Computed values

Calculations on Ru (at 4 GPa) with WC yield a density of states within about 0.2 eV of the Fermi level of 0.769 states/eV per atom and a mean Fermi velocity of 7.011 10⁵ m/s.
With DFT (PBEsol), we obtain for α-Zr (at 4 GPa) a density of states within about 0.2 eV of the Fermi level of 0.998 states/eV per atom, a mean Fermi velocity of 3.536 10⁵ m/s, a Drude plasma energy (mean over directions) of 4.380 eV, a Drude plasma energy (in the basal plane) of 4.171 eV, a Drude plasma energy (along c) of 4.770 eV and a resistivity times mean free path, ρλ (mean over directions) of 11.46 10⁻¹⁶ Ω m².
With DFT-LDA, we obtain for TiTaSnSe$_{6}$ (P3m1, #156) (at 4 GPa) a density of states within about 0.2 eV of the Fermi level of 0.355 states/eV per atom.
Calculations on Au$_{3}$Ag$_{3}$Sn$_{2}$ (P4mm, #99) (at 10 GPa) with r2SCAN meta-GGA yield a density of states within about 0.2 eV of the Fermi level of 0.258 states/eV per atom.
Calculations on W with DFT (PBEsol) yield a density of states within about 0.2 eV of the Fermi level of 0.468 states/eV per atom, a mean Fermi velocity of 8.217 10⁵ m/s, a shear modulus (Hill average) of 158.4 GPa, a Young's modulus (Hill average) of 408.7 GPa, an elastic constant C11 of 547.3 GPa and an elastic constant C12 of 212.3 GPa. In the lab, W (Im-3m) shows a shear modulus of 150 GPa (soft), a Young's modulus of 411 GPa (bcc), a C11 of 501 GPa (bcc) and a C12 of 205.1 GPa (295 K, ultrasonic interferometry).
With SCAN, we obtain for CrAlB$_{3}$ (Cm, #8) (-3% (001) biaxial strain) (remark: doubtful) a density of states within about 0.2 eV of the Fermi level of 0.151 states/eV per atom.
Calculations on TaFe2 (Fd-3m) with DFT (PBEsol) yield a density of states within about 0.2 eV of the Fermi level of 1.366 states/eV per atom, a shear modulus (Hill average) of 110.4 GPa, a Young's modulus (Hill average) of 279.6 GPa, an elastic constant C11 of 319.2 GPa, an elastic constant C12 of 139.9 GPa and an elastic constant C44 of 126.9 GPa. Measurements on TaFe2 (P63/mmc) find a Young's modulus of 282 GPa (nanoindentation).
Calculations on BaPd$_{2}$P$_{2}$ (P4/mmm, #123) with DFT (PBEsol) (remark: doubtful) yield a density of states within about 0.2 eV of the Fermi level of 0.342 states/eV per atom.
With r2SCAN meta-GGA, we obtain for PbSnH$_{8}$ (Amm2, #38) a density of states within about 0.2 eV of the Fermi level of 0.147 states/eV per atom.
With rVV10, we obtain for In$_{2}$CN (R-3m, #166) a density of states within about 0.2 eV of the Fermi level of 0.365 states/eV per atom.
With RPBE, we obtain for CuAlTe2 (R3m) a density of states within about 0.2 eV of the Fermi level of 0.085 states/eV per atom.
With DFT (PBE), we obtain for Fe$_{3}$Co$_{3}$Mg$_{2}$C$_{2}$ (P4mm, #99) (keeping the Fe$_{3}$Co$_{3}$Zn$_{2}$C$_{2}$ lattice) a density of states within about 0.2 eV of the Fermi level of 0.692 states/eV per atom, a spin polarisation near the Fermi level of -58.86 % and a largest spin moment on one atom of 1.331 μB.